Calculations on YSc2N3 (space group Immm) with SevenNet-0 (machine-learned potential) yield an E_form of -1.9 eV/atom.
With optB88-vdW, we obtain for Ge5C3 (space group Cm) a DOS within ~0.4 eV of E_F of 0.130 states/eV per atom.
Calculations on the (001) face of gallium dichloride (GaCl2) (space group Pnna, no. 52) (14.2 Å thick) with DFT (PBEsol) yield a nearest-neighbor distance averaged over all atoms of 2.312 Å, a film thickness measured between the outermost atomic centers of 13.16 Å and a shortest interatomic contact of 2.180 Å.
Calculations on RuIn3 (space group P42/mnm) with DFT (PBE) yield a cell length a of 7.078 Å, a unit-cell parameter c of 7.356 Å, a mass per unit volume of 8.030 g/cc, a nearest-neighbor distance averaged over all atoms of 2.692 Å and a shortest interatomic contact of 2.677 Å. As measured, RuIn3 (P42/mnm) has a = 7.003, c = 7.247 Å (diffraction).
With DFT (PBE), we obtain for a Se-on-Sb substitution (SeSb) (site 1 of 4) in Ga3AlSb4 (space group P3m1, no. 156) (site fraction 1/16) a calculated HOMO-LUMO gap of 0.000 eV.
Calculations on BaCu(10-10) (space group P63/mmc, no. 194) (3.9 Å thick) with DFT (LDA) (remark: doubtful: it includes the strain energy of another functional's geometry) yield a surface energy γ of 0.9 J/m2.
Calculations on TaNbC2(11-20) (space group P-6m2, no. 187) (7.3 Å thick) with DFT (LDA) yield a workfunction of 4.4 eV.
With DFT (PBEsol), we obtain for Ta5WNb2C6 (space group Pm, no. 6) an E_form of -0.5 eV/atom.